Calculated properties

With r²SCAN shifted to the HSE06 gap+SOC, we obtain for Ba3Bi2WO9 in #165 a refractive index at long wavelengths of 2.38, an electronic permittivity of 5.64, a refractive index at 589 nm of 2.67, a birefringence at long wavelengths of 0.048, a birefringence at 589 nm of 0.088 and an onset of direct absorption at 1 per μm of 2.07 eV. Calculations on KSO3Cl in #164 with r²SCAN shifted to the HSE06 gap yield a refractive index at long wavelengths of 1.55, an electronic permittivity of 2.39, a refractive index at 589 nm of 1.56, a birefringence at long wavelengths of 0.091, a birefringence at 589 nm of 0.100 and a Abbe number of 56. Calculations on RbAgInF6 in C2 with r²SCAN shifted to the HSE06 gap yield a refractive index at long wavelengths of 1.47, an electronic permittivity of 2.16, a refractive index at 589 nm of 1.49, a birefringence at long wavelengths of 0.113, a birefringence at 589 nm of 0.134 and a Abbe number of 23. Calculations on Na2CaHfS4 in #10 with r²SCAN shifted to the HSE06 gap yield a refractive index at long wavelengths of 2.29, an electronic permittivity of 5.24, a refractive index at 589 nm of 2.44, a birefringence at long wavelengths of 0.163, a birefringence at 589 nm of 0.241 and an onset of direct absorption at 1 per μm of 2.47 eV. With r²SCAN+rVV10 shifted to the HSE06 gap, we obtain for CsRbNaCl3 in #11 a refractive index at long wavelengths of 1.57, an electronic permittivity of 2.48, a refractive index at 589 nm of 1.59, a birefringence at long wavelengths of 0.007, a birefringence at 589 nm of 0.008 and a Abbe number of 49. Calculations on Mg3NF3 in Pm-3m with r²SCAN shifted to the HSE06 gap yield a refractive index at long wavelengths of 1.60, an electronic permittivity of 2.55, a refractive index at 589 nm of 1.61, a Abbe number of 52, an onset of direct absorption at 1 per μm of 5.37 eV and a computed onset above band gap of 0.01 eV. With r²SCAN shifted to the HSE06 gap, we obtain for K3IrO4 in #139 a refractive index at long wavelengths of 2.00, an electronic permittivity of 4.00, a refractive index at 589 nm of 2.09, a birefringence at long wavelengths of 0.507, a birefringence at 589 nm of 0.666 and an onset of direct absorption at 1 per μm of 2.01 eV. Calculations on NaFeF6 in #102 with r²SCAN+U shifted to the HSE06 gap yield a refractive index at long wavelengths of 1.67, an electronic permittivity of 2.80, a refractive index at 589 nm of 1.73, a birefringence at long wavelengths of 0.012, a birefringence at 589 nm of 0.013 and a Abbe number of 15. With r²SCAN+rVV10 shifted to the HSE06 gap, we obtain for C24H40FeN2O4 in #2 a refractive index at long wavelengths of 1.62, an electronic permittivity of 2.64, a refractive index at 589 nm of 1.64, a birefringence at long wavelengths of 0.033, a birefringence at 589 nm of 0.042 and a Abbe number of 47. With r²SCAN shifted to the HSE06 gap, we obtain for NaDyO2 in #141 a refractive index at long wavelengths of 1.83, an electronic permittivity of 3.35, a refractive index at 589 nm of 1.86, a birefringence at long wavelengths of 0.032, a birefringence at 589 nm of 0.033 and a Abbe number of 41. Calculations on La3BiSe6 in #36 with r²SCAN+rVV10 shifted to the HSE06 gap yield a refractive index at long wavelengths of 2.81, an electronic permittivity of 7.87, a refractive index at 589 nm of 3.32, a birefringence at long wavelengths of 0.235, a birefringence at 589 nm of 0.443 and an onset of direct absorption at 1 per μm of 2.17 eV. Calculations on C13H16FN5O2S2 in #2 with r²SCAN+rVV10 shifted to the HSE06 gap yield a refractive index at long wavelengths of 1.78, an electronic permittivity of 3.17, a refractive index at 589 nm of 1.83, a birefringence at long wavelengths of 0.237, a birefringence at 589 nm of 0.279 and a Abbe number of 21. Calculations on C4H4Cl6Ga2N2 in #14 with r²SCAN+rVV10 shifted to the HSE06 gap yield a refractive index at long wavelengths of 1.70, an electronic permittivity of 2.90, a refractive index at 589 nm of 1.73, a birefringence at long wavelengths of 0.085, a birefringence at 589 nm of 0.097 and a Abbe number of 31. With r²SCAN+U shifted to the HSE06 gap, we obtain for U2NpO6 in P-3m1 a refractive index at long wavelengths of 2.36, an electronic permittivity of 5.57, a refractive index at 589 nm of 2.83, a birefringence at long wavelengths of 0.033, a birefringence at 589 nm of 0.432 and an onset of direct absorption at 1 per μm of 1.75 eV. Calculations on monoclinic Na4P4O12·4H2O with r²SCAN shifted to the HSE06 gap yield a refractive index at long wavelengths of 1.48, an electronic permittivity of 2.18, a refractive index at 589 nm of 1.49, a birefringence at long wavelengths of 0.023, a birefringence at 589 nm of 0.024 and a Abbe number of 82. In experiments on it, the refractive index is 1.517 (at 589 nm, greatest principal value). Calculations on antifluorite Mg2Sn in #225 with r²SCAN shifted to the HSE06 gap yield a refractive index at long wavelengths of 3.93, an electronic permittivity of 15.4, a refractive index at 589 nm of 6.39, an onset of direct absorption at 1 per μm of 2.05 eV, a computed onset above band gap of 1.85 eV and an onset of direct absorption at 10 per μm of 2.05 eV. When it is measured, the refractive index is 4.2 (at 550 nm, approximate value) and the electronic permittivity is 16.4 (near-infrared refractive index). With r²SCAN shifted to the HSE06 gap+SOC, we obtain for cotunnite (PbCl2) in Pnma a refractive index at long wavelengths of 2.26, an electronic permittivity of 5.09, a refractive index at 589 nm of 2.37, a birefringence at long wavelengths of 0.067, a birefringence at 589 nm of 0.079 and a Abbe number of 15. Experimentally, it has a refractive index of 2.217 (cotunnite, at 589 nm, natural mineral) and an electronic permittivity of 4.5 (square of refractive index). Calculations on KInSiS4 in #63 with r²SCAN+rVV10 shifted to the HSE06 gap yield a refractive index at long wavelengths of 2.05, an electronic permittivity of 4.21, a refractive index at 589 nm of 2.13, a birefringence at long wavelengths of 0.152, a birefringence at 589 nm of 0.188 and a Abbe number of 20. Calculations on Ba3SrPtBi2 in Immm with r²SCAN+rVV10 shifted to the HSE06 gap yield a refractive index at long wavelengths of 3.52, an electronic permittivity of 12.4, a refractive index at 589 nm of 3.63, a birefringence at long wavelengths of 0.377, a birefringence at 589 nm of 1.237 and an onset of direct absorption at 1 per μm of 1.08 eV. Calculations on CaAg2SnBr6 in #148 with r²SCAN+rVV10 shifted to the HSE06 gap yield a refractive index at long wavelengths of 2.11, an electronic permittivity of 4.43, a refractive index at 589 nm of 2.20, a birefringence at long wavelengths of 0.034, a birefringence at 589 nm of 0.040 and a Abbe number of 15. With r²SCAN shifted to the HSE06 gap, we obtain for marcasite-type OsP2 a refractive index at long wavelengths of 3.80, an electronic permittivity of 14.4, a refractive index at 589 nm of 4.28, a birefringence at long wavelengths of 0.372, a birefringence at 589 nm of 0.459 and an onset of direct absorption at 1 per μm of 1.81 eV. Calculations on Ga2Ge2O7 in #14 with r²SCAN shifted to the HSE06 gap yield a refractive index at long wavelengths of 1.77, an electronic permittivity of 3.13, a refractive index at 589 nm of 1.79, a birefringence at long wavelengths of 0.022, a birefringence at 589 nm of 0.023 and a Abbe number of 47. Calculations on CaYb(CN2)I2 in Cm with r²SCAN+rVV10 shifted to the HSE06 gap yield a refractive index at long wavelengths of 1.93, an electronic permittivity of 3.73, a refractive index at 589 nm of 2.00, a birefringence at long wavelengths of 0.223, a birefringence at 589 nm of 0.248 and a Abbe number of 15. Calculations on BaYF6 in #2 with r²SCAN shifted to the HSE06 gap yield a refractive index at long wavelengths of 1.67, an electronic permittivity of 2.80, a refractive index at 589 nm of 1.75, a birefringence at long wavelengths of 0.469, a birefringence at 589 nm of 0.638 and an onset of direct absorption at 1 per μm of 2.99 eV. Calculations on C6H8N2O6 in P-1 with r²SCAN+rVV10 shifted to the HSE06 gap yield a refractive index at long wavelengths of 1.68, an electronic permittivity of 2.81, a refractive index at 589 nm of 1.71, a birefringence at long wavelengths of 0.355, a birefringence at 589 nm of 0.386 and a Abbe number of 30. Calculations on Cs3Bi(PO4)2 in #164 with r²SCAN shifted to the HSE06 gap+SOC yield a refractive index at long wavelengths of 1.76, an electronic permittivity of 3.09, a refractive index at 589 nm of 1.79, a birefringence at long wavelengths of 0.012, a birefringence at 589 nm of 0.011 and a Abbe number of 37. With r²SCAN+rVV10 shifted to the HSE06 gap, we obtain for C15H13NO4 in #2 a refractive index at long wavelengths of 1.88, an electronic permittivity of 3.54, a refractive index at 589 nm of 1.97, a birefringence at long wavelengths of 0.404, a birefringence at 589 nm of 0.518 and a Abbe number of 12. Calculations on ZrHSeCl in #160 with r²SCAN+rVV10 shifted to the HSE06 gap yield a refractive index at long wavelengths of 2.66, an electronic permittivity of 7.10, a refractive index at 589 nm of 2.91, a birefringence at long wavelengths of 0.307, a birefringence at 589 nm of 0.460 and a Abbe number of 6.6. Calculations on Li2GeSe3 in #9 with r²SCAN shifted to the HSE06 gap yield a refractive index at long wavelengths of 2.33, an electronic permittivity of 5.43, a refractive index at 589 nm of 2.55, a birefringence at long wavelengths of 0.075, a birefringence at 589 nm of 0.194 and an onset of direct absorption at 1 per μm of 2.24 eV. Calculations on Gd5O4(SeO3)2Cl3 in #12 with r²SCAN shifted to the HSE06 gap yield a refractive index at long wavelengths of 1.90, an electronic permittivity of 3.62, a refractive index at 589 nm of 1.93, a birefringence at long wavelengths of 0.097, a birefringence at 589 nm of 0.103 and a Abbe number of 43. With r²SCAN shifted to the HSE06 gap, we obtain for SrErF5 in #15 a refractive index at long wavelengths of 1.52, an electronic permittivity of 2.31, a refractive index at 589 nm of 1.53, a birefringence at long wavelengths of 0.020, a birefringence at 589 nm of 0.020 and a Abbe number of 110. With r²SCAN+rVV10 shifted to the HSE06 gap, we obtain for Li2YNpCl8 in #10 a refractive index at long wavelengths of 1.77, an electronic permittivity of 3.13, a refractive index at 589 nm of 1.81, a birefringence at long wavelengths of 0.073, a birefringence at 589 nm of 0.094 and a Abbe number of 28.